ZnBe2Se3 in Cc by the study of doping limits (r2SCAN, against HSE06's band edges) -> EC − EF at the n-type doping limit 0.76 eV, Fermi-level limit for hole doping, measured upward from the top of the valence band -0.58 eV, larger of the n-type and p-type doping limits 0.76 eV
Hf2S3(001) surface in C2/m by r2SCAN -> surface energy σ 0.68 J/m²
KCdI3 in C2/c by HSE06 -> magnetization M 0.00 μB/atom
Eu3V2O7 in I4/mmm by r2SCAN (remark: the magnetic order is undecided) -> maximum local magnetic moment 6.62 μB, saturation magnetization 0.54 T, absolute value of the spin polarization at EF 21 %, E(lowest non-FM order) − E(FM) -6 meV per magnetic atom
La3CuGeSe7 in P63, (10-11) surface by r2SCAN+rVV10 -> surface energy σ 0.79 J/m²
211 MAX phase Zr2AlC(0001) surface by r2SCAN (remark: on the Zr side of (0001), next to Zr) -> ΔE‡_diss from CH4(g) (r²SCAN) 0.171 eV, r2SCAN energy of CH4 fragments coadsorbed on neighboring sites -2.44 eV, transition-state energy ETS for dissociative adsorption of CH4 (r²SCAN) 0.17 eV
ordered Cd0.8Zn0.2S in Cmc2_1 by r2SCAN -> cell volume per atom 24.1 Å³/atom
Cd2ZnSe3 in Imm2 by DD-RSH-CAM with spin-orbit coupling -> calculated Eg 2.11 eV; vs observed: Cd2ZnSe3 (alloy, P63mc): band gap 1.99 eV (295 K, photoluminescence)
NbRe in Cmmm by r2SCAN -> crystal density 14.37 g/cm3, energy relative to the most stable decomposition products 151 meV/atom, energy of cohesion 7.19 eV/atom, density of states at the Fermi level 0.53 per eV per atom; vs observed: Nb0.5Re0.5 (alloy, σ, P42/mnm): density 14.4 g/cm³
BaCuSe2 in P4/nmm by HSEsol -> calculated Eg 0.00 eV
Mg2HgS3 in Fdd2 by r2SCAN -> cell volume per atom 23.7 Å³/atom
FeCoSi in P-3m1 by r2SCAN -> elastic shear modulus 124 GPa, Young's modulus 318 GPa
PrNi in Cmcm by r2SCAN -> crystal density 7.48 g/cm3, energy relative to the most stable decomposition products -13 meV/atom, density of states at the Fermi level 0.77 per eV per atom
UMn2Ge2 in I4/mmm by r2SCAN -> formation energy from the elements -0.41 eV/atom
Cs3BAs2 in C2/c by HSE06 -> calculated smallest direct gap 2.33 eV, calculated band gap with SOC 2.15 eV; vs observed: Cs3BAs2 (monoclinic): band gap 1.8 eV (single crystal)
YTi4N6 in Cmcm, (130) surface by r2SCAN -> workfunction 2.88 eV